Computed values

At the PBE level, Ta3GeO8 (I-42m) shows a density of 8.861 g/cc, a mean nearest-neighbor separation of 1.978 Å, an a-axis lattice constant of 5.057 Å, a length of lattice vector c of 10.90 Å and an avg. 1NN shell distance (Ta site) of 2.141 Å.
According to HSE06@PBE, Rb3Cl2I (P-6m2) (on the lattice of K3Cl2I) has a calculated smallest valence-to-conduction band gap at the same k-point of 4.772 eV.
According to PBEsol, TiNb2MoC2 (Cm) has an E_form of -0.52 eV atom⁻¹.
At the PBE level, cesium lead iodide (I4/mcm) shows a density of 4.712 g/cc, a mean nearest-neighbor separation of 3.385 Å, an a-axis lattice constant of 8.850 Å, a length of lattice vector c of 12.97 Å and an average nearest-neighbor distance at the 2-coordinate I site of 3.235 Å.
At the PBE+D3 level, PbSi4C5 (R3m) (+1.2% biaxial strain in the (0001) plane) shows a V/N of 12.0 Å^3/atom.
According to SevenNet-l3i5 (machine-learned potential), ScInO3 (R3c) has a single-crystal elastic constant C44 of 66.21 GPa.
At the r2SCAN+rVV10 level, Ca3AsP (Pm-3m) shows a V/N of 31.3 Å^3/atom.
At the PBEsol level, Rb2GeS3 (C2/m) (+3% biaxial strain in the (001) plane) shows a V/N of 31.3 Å^3/atom. In the lab, unstrained Rb2GeS3 (C2/m) shows a volume of 30.40 Å³/atom (296 K, diffraction).